When interstitial silver in Cu3Sm3Sb4 [I-43d] is calculated with a hydrogen-like model (on r2SCAN's band mass) (remark: a hydrogen-like estimate; 4f levels left out), the EC − ED is 0.00 eV and the distance of the deepest charge transition level from the closer band edge is 0.00 eV.
We ran hybrid DFT (HSE06) on ordered CdTe0.5Se0.5 [I-42d] and found that its calculated minimum direct energy gap is 1.47 eV.
We ran DFT (r2SCAN) on IrCa4O6 [R-3c] and found that its crystal elongation from the Wulff construction is 1.53, its flatness of the minimum-surface-energy crystal shape is 1, its fraction of the Wulff shape covered by the predominant {hkl} family is 50 %, its area-averaged γ of the equilibrium crystal shape (ECS) is 1.14 J m-2, its E_form (5 nm NP) is -2.479 eV atom⁻¹ and its sphericity of the Wulff shape is 0.93.
We ran DFT (r2SCAN) on Cu3LaSi2(20-1) surface [C2/m] and found that its surface formation energy is 1.20 J m-2.
When Al2SiS [I-42d] is calculated with r2SCAN+rVV10, the net spin moment is 0.00 μ_B/atom.
We ran r2SCAN+rVV10 on the (21-31) surface of Y3Pd2 [R-3] and found that its surface formation energy is 1.25 J m-2.
When FePO4 (P3121) is measured, the volume is 13.94 Å³/atom (diffraction). When FePO4 [Cmcm] is calculated with hybrid DFT (HSE06), the V/N is 10.9 Å3/atom.
We ran DFT (r2SCAN) on ordered YSe0.75S0.25 [R-3m] and found that its net spin moment is 0.00 μ_B/atom.
When C3N4 (cubic (c-C3N4), primitive) is measured, the density is 2.62 g/cm³ (X-ray density, recovered to ambient, X-ray diffraction). We ran DFT (r2SCAN) on g-C3N4 [P-6m2] (no spin) and found that its calculated density is 2.39 g/cc and its cohesive energy is 5.65 eV atom⁻¹.
When Mn2Ge3O8 [C2/m] is calculated with r2SCAN+U, the crystal elongation from the Wulff construction is 1.03, the flatness of the minimum-surface-energy crystal shape is 1.33, the fraction of the Wulff shape covered by the predominant {hkl} family is 32 %, the area-averaged γ of the equilibrium crystal shape (ECS) is 0.99 J m-2, the E_form (5 nm NP) is -1.886 eV atom⁻¹ and the sphericity of the Wulff shape is 0.911.
We ran hybrid DFT (HSE06) on Ga9ZnAs9S [R3m] and found that its bandgap calculated with spin–orbit coupling (SOC) is 1.11 eV.
When a neutral N vacancy in ScGa7N8 [Cm] (N-rich) is calculated with DFT (r2SCAN), the formation energy E_f is 3.52 eV.
When the (100) surface of Ba3Ga4O9 [P-1] is calculated with r2SCAN+rVV10, the semilocal EA is 1.45 eV and the ionization potential (semilocal DFT) is 5.05 eV.
We ran DFT (r2SCAN) on Ga8Ag24Mg16F [P2/m] (no spin) and found that its calculated band gap is 0.00 eV.
When LiRbS [P4/nmm] is calculated with r2SCAN+rVV10, the compression modulus is 29 GPa.
We ran DFT (r2SCAN) on BeZn3S4 [I-42m] and found that its donor level depth EC − ED (hydrogenic model) is 52.3 meV, its donor Bohr radius is 16.6 Å and its static dielectric constant for point-charge screening is 8.3.